Within M11-L, Sc2S2Te in Immm, orthorhombic ((100) biaxial strain, ε = +3%) is found to have a calculated band gap of 1.20 eV.

Al2TeSe4 in I4/m, tetragonal (under 1.5 GPa) was studied in DD-PBE0, where its calculated band gap equals 2.05 eV.

Sn2TiS3Se3 in P3m1, trigonal was studied in PBEsol+DMFT, where its calculated band gap equals 0.38 eV.

Within DFT-r2SCAN, tellurium(IV) oxide in Ima2, orthorhombic is found to have a calculated band gap of 3.17 eV. As measured, TeO2 (P41212) has an optical gap of 3.69 eV (from a Tauc plot for an indirect gap, at room temperature, by diffuse reflectance, on a powder).

Within DD-r2SCANH, ordered Sc0.25Al0.75N in P3m1, trigonal ((0001) biaxial strain, ε = -1%) is found to have a calculated band gap of 4.73 eV.

Within DFT-HSE06, Hf2TaNb5S12 in P1, triclinic is found to have a calculated band gap of 1.13 eV.

Within DFT-HSE06, Au2AgAl in Cmmm, orthorhombic (using the Au2AgZn cell parameters) is found to have a calculated band gap of 0.00 eV.

Within SOGGA, SrMgAg2AlIn in C2/m is found to have a calculated band gap of 0.00 eV.

Within WC, Ba2MgMoO6 in Fm-3m is found to have a calculated band gap of 2.11 eV. In the lab, it shows a band gap of 2.7 eV (powder, diffuse reflectance).

KLi2SbSeS3 in Cm, monoclinic was studied in DFT-HSE06, where its calculated band gap equals 2.94 eV.

Ti3Se2 in I4/mmm, tetragonal was studied in DFT-HSE06, where its calculated band gap equals 0.00 eV.

Within DFT (LDA), ordered Si0.25Ge0.75 in I-42d, tetragonal is found to have a calculated band gap of 0.37 eV.

Within DFT (LDA), BeZnSe2 in R3m, rhombohedral is found to have a calculated band gap of 2.06 eV.

Within DFT-HSE06, CuAu-ordered InGaP2 in P-4m2 (+1% uniaxial strain along [001], other dimensions held) is found to have a calculated band gap of 1.73 eV. In the lab, unstrained Ga0.5In0.5P (alloy, F-43m) shows a band gap of 1.9 eV (298 K, direct, random alloy (disordered Ga/In)).

Within vdW-DF3-opt2, 2H-tungsten disulphide ((0001) biaxial strain, ε = +0.75%) is found to have a calculated band gap of 0.91 eV. Experimentally, unstrained WS2 (P63/mmc) has a band gap of 1.49 eV (scanning tunnelling spectroscopy).

Ta5Pt in C2/m, monoclinic ((100) biaxial strain, ε = -0.75%) was studied in AM05, where its calculated band gap equals 0.00 eV.